Computed values

formula  space group  case  theory  remark  result  experiment
indium scandium zinc oxide InScZnO₄  #160  -  DFT (LDA)  -  lowest optical phonon frequency at Γ (imaginary shown as negative) 81.13 1/cm  -
titanium oxide TiO₂  #154  biaxially strained by +1.6% in the (0001) plane, cell otherwise fixed  GFN1-xTB (tight binding)  -  strain energy 3.169 meV per atom; avg. in-plane stress (+ = tension) 1.844 GPa  -
ordered Sn₀.₅Ge₀.₅Te  #8  -  MACE-MPA-0 (machine-learned potential)  -  formation energy from the elements -0.21 eV/atom  -
strontium titanium tin oxide Sr₂TiSnO₆  #225  (001)-plane biaxial strain: -2%  DFT-PBEsol  -  m_e* 2.22 mₑ  -
nickel indium antimonide Ni₂InSb  #4  -  DFT-r2SCAN  -  density of electronic states g(E) within roughly 0.2 eV on either side of the Fermi level 0.428 states/eV per atom  -
ordered HgSe₀.₅Te₀.₅  #156  -  MACE-MPA-0 (machine-learned potential)  -  lowest optical phonon frequency at Γ (imaginary shown as negative) 25.01 1/cm  -
ZnCo₆GeC₂  #123  biaxially strained by +1.6% in the (001) plane, cell otherwise fixed  DFT-PBE  -  density of electronic states g(E) within roughly 0.2 eV on either side of the Fermi level 0.610 states/eV per atom  -
nickel phosphide Ni₃P  #194  -  revPBE  doubtful: it includes the strain energy of another functional's geometry  formation energy from the elements -0.19 eV/atom  Ni3P (I-4): formation enthalpy -220 kJ/mol, or -0.57 eV/atom
Ga₃B₃N₅As  #156  (0001)-plane biaxial strain: +0.75%  r²SCAN+rVV10  -  a 2.828 Å; c 17.71 Å; calculated density 5.234 g/cm3; mean nearest-neighbor separation 1.721 Å; distance from nitrogen to the closest atom in its first coordination shell 1.505 Å; longest center-to-vertex distance in the N coordination polyhedron 1.720 Å  -
calcium zinc antimonide CaZn₂Sb₂  #164  (0001)-plane biaxial strain: +3%  DFT (LDA)  doubtful  strain energy 14.48 meV per atom  -
MoSe2  -  sheet, +0.5% biaxial strain in its plane  DFT-PBEsol  -  strain energy 0.550 meV per atom; avg. in-plane σ_2D (tension > 0) 0.709 N/m  -
TaPtSe4  P2/m  at 1 GPa  PBE+D3(BJ)  -  a 5.650 Å; lattice parameter b 3.614 Å; c 6.234 Å; calculated density 9.027 g/cm3; mean nearest-neighbor separation 2.553 Å; distance from tantalum to the closest atom in its first coordination shell 2.559 Å  -
hafnium vanadium oxide HfVO₄  #115  -  DFT-PBEsol  -  largest on-site spin moment 1.038 μ_B  -
nickel iodide NiI₂  #12  under uniaxial strain of -2.4% in the [100] direction, other dimensions fixed  rVV10  -  magnetic moment per atom 0.00 Bohr magnetons per atom  -
orthorhombic Ca₂Si  #62  under uniaxial strain of -2% in the [010] direction  DFT-PBEsol  -  longest center-to-vertex distance in the Ca coordination polyhedron 3.185 Å; average transverse strain 0.743 %  -
molybdenum sulfide MoS₂  -  nanosheet, biaxial strain ε_∥ = +1%  rev-vdW-DF2  -  strain energy 3.112 meV per atom; avg. in-plane σ_2D (tension > 0) 1.680 N/m  -
ordered Ba₀.₅Sr₀.₅HfO₃  #225  -  MS2  doubtful: it includes the strain energy of another functional's geometry  formation energy from the elements -3.55 eV/atom  -
yttrium scandium indium nitride Y₂Sc₂InN₅  #107  (001)-plane biaxial strain: +2%  DFT-PBE  -  calculated bandgap energy 0.35 eV  -
Nb3Mo3Al2  R32  -2% biaxial strain in the (0001) plane  PET-OMat-S (machine-learned potential)  -  cell volume per atom 16.2 Å³ per atom  -
ordered AgTa₀.₅Nb₀.₅O₃  #146  -  DFT-PBEsol  doubtful: it includes the strain energy of another functional's geometry  formation energy from the elements -1.93 eV/atom  -
4H-SiC  #186  under uniaxial strain of -1.6% in the [0001] direction  DFT-r2SCAN  -  calculated lowest direct bandgap 3.857 eV  unstrained SiC (cubic, F-43m): smallest direct gap 6.0 eV (300 K)
intermetallic Sc₂AlBi₃  #187  same cell size and shape as Sc₂AlSb₃  PBE+rVV10L  -  calculated bandgap energy 0.00 eV  -
vanadium cobalt silicide VCoSi  #62  -  DFT-PBEsol  -  density of electronic states g(E) within roughly 0.4 eV on either side of the Fermi level 0.796 states/eV per atom  -
intermetallic PdSn₄  #68  under uniaxial strain of -0.5% in the [001] direction  SevenNet-l3i5 (machine-learned potential)  -  strain energy 0.065 meV per atom; uniaxial normal stress (compression negative) -0.174 GPa  -
lead cobalt zirconium oxide PbCo₂ZrO₆  #123  same cell size and shape as BaCo₂ZrO₆  DFT-PBEsol  doubtful  magnetic moment per atom 0.03 Bohr magnetons per atom  -
Sr2NCl  R-3m  -  DFT-PBE  -  a 3.915 Å; c 21.33 Å; calculated density 3.954 g/cm3; mean nearest-neighbor separation 2.764 Å; distance from nitrogen to the closest atom in its first coordination shell 2.633 Å; longest center-to-vertex distance in the N coordination polyhedron 2.633 Å  a = 3.889, c = 20.898 Å (diffraction)
ordered GeSn₁.₅Si₀.₅N₄  #6  -  revPBE+D3(BJ)  -  calculated bandgap energy 1.20 eV  -
cubic perovskite BaLiH₃  -  -  DFT-PBE  -  bulk modulus B 38 GPa  -
InAlN2  P3m1  +0.5% biaxial strain in the (0001) plane  SevenNet-0 (machine-learned potential)  -  strain energy 0.670 meV per atom; avg. in-plane stress (+ = tension) 1.603 GPa  -
cubic ZnS  -  (001)-plane biaxial strain: -1.2%  revPBE  -  calculated bandgap energy 2.15 eV  unstrained ZnS (β, F-43m): band gap 3.6 eV (0 K)
wurtzite-stannite SnZnCu₂S₄  -  -  PET-OMat-S (machine-learned potential)  -  cell volume per atom 20.3 Å³ per atom  SnZnCu2S4 (I-4): volume 20.02 Å³/atom (293 K, diffraction)
cubic TiS₂  -  at p = 6 GPa  PET-OMAD-S (machine-learned potential)  -  lowest optical phonon frequency at Γ (imaginary shown as negative) 110.0 1/cm  -